First-principles data

Task: estimate the MS2 result for B1 AgBr (remark: without LO-TO splitting).
Answer: highest optical phonon frequency at Γ 83 cm-1
Experiment gives AgBr (Fm-3m) a highest zone-centre phonon of 85 cm⁻¹ (25 K, far-infrared reflection).

Q: What does DFT (LDA) give for FeCoPt2B4 (#6)?
A: The mass density is 12.54 g/cm³, the average nearest-neighbor distance ⟨d_NN⟩ is 1.945 Å, the lattice parameter a is 3.816 Å, the b-axis length is 3.019 Å, the c lattice constant is 6.300 Å and the lattice parameter β (conventional cell) is 90.13 °.

Q: What does PET-OMAD-S (machine-learned potential) give for Ba2TiNbSe6 (#164)?
A: The volume per atom is 25.1 A^3/atom.

Q: What does DFT-PBEsol give for Zn4GeSiO8 (#82) (uniaxially strained by +0.75% along [001]) (remark: doubtful)?
A: The harmonic mean of the directional hole effective masses is 3.122 m₀.

Task: estimate the DFT (r2SCAN) result for NaMnTaO5 (#15).
Answer: highest spin moment of any atom 2.770 μ_B

Q: What does BLYP give for La3YO6 (#6)?
A: The harmonic mean of the directional hole effective masses is 2.622 m₀.

Q: What does DFT-PBE give for EuGe2-type CaSi2?
A: The E_form is -0.36 eV atom⁻¹.
As measured, CaSi2 (R-3m) has a formation enthalpy of -151.04 kJ/mol.

Q: What does DFT (LDA) give for HfV5CN5 (P3m1)?
A: The DOS within ~0.4 eV of E_F is 0.597 states/eV per atom.